DFT results

At the DFT-r2SCAN level, HfSc$_{2}$MgO$_{6}$ (R3) shows a position of the strongest Raman peak of 566 1/cm, a percentage share of the strongest Raman line in the spectrum's area of 16, an absolute Raman efficiency of the dominant peak of 56 ×10⁻⁹ per cm per sr, a Raman efficiency summed over all modes of 340 ×10⁻⁹ per cm per sr and a directionally averaged high-frequency permittivity of 4.07.
According to DFT-r2SCAN, CrVO4-type InPO4 (Cmcm) has a position of the strongest Raman peak of 242 1/cm, a percentage share of the strongest Raman line in the spectrum's area of 29, an absolute Raman efficiency of the dominant peak of 51 ×10⁻⁹ per cm per sr, a Raman efficiency summed over all modes of 180 ×10⁻⁹ per cm per sr and a directionally averaged high-frequency permittivity of 3.04.
At the DFT-r2SCAN level, Tl$_{2}$SeO$_{4}$ (Pnma) shows a position of the strongest Raman peak of 818 1/cm, a percentage share of the strongest Raman line in the spectrum's area of 36, an absolute Raman efficiency of the dominant peak of 420 ×10⁻⁹ per cm per sr, a Raman efficiency summed over all modes of 1200 ×10⁻⁹ per cm per sr and a directionally averaged high-frequency permittivity of 3.78.
According to DFT-r2SCAN, GeO$_{2}$ (Ama2) has a position of the strongest Raman peak of 405 1/cm, a percentage share of the strongest Raman line in the spectrum's area of 79, an absolute Raman efficiency of the dominant peak of 250 ×10⁻⁹ per cm per sr, a Raman efficiency summed over all modes of 310 ×10⁻⁹ per cm per sr and a directionally averaged high-frequency permittivity of 2.60. In experiments on GeO2 (P42/mnm), the electronic permittivity is 4.1 (in the basal plane).